Computed values

With PET-OMAD-S+D3(BJ) (machine-learned potential), we obtain for realgar (AsS) (space group P2₁/c) a mean atomic volume of 21.0 Å³/atom. Experimentally, it has a volume of 24.98 Å³/atom (diffraction).
Calculations on ordered Sc₀.₈In₀.₂N (space group C2/m) with r²SCAN+D3(BJ)-ATM yield a mean atomic volume of 11.5 Å³/atom.